First-principles data

Crystal	Space group	experimental value	Functional	Volume [Å³/atom]
AuCuBi	P4/nmm, #129	-	GGA-PBEsol	19.6
B2SbAs	P-4m2, #115	-	SevenNet-l3i5 (machine-learned potential)	15.8
ordered Ge0.75Si0.25	P-4m2, #115	-	GFN1-xTB (tight binding)	23.7
CaMg3Cl8	C2/m, #12	-	PET-MAD-S 1.6+D3(BJ) (machine-learned potential)	23.3
Al2In2PAs3	Pmm2, #25	-	GGA-PBE	25.6
V12CdHgGe2	Fm-3	-	GGA-PBE	14.4
AlAs	-	volume = 22.67 Å³/atom (diffraction)	GGA-PBEsol	22.8
Li2CP2	Fmmm, #69	-	PET-OMat-S (machine-learned potential)	24.2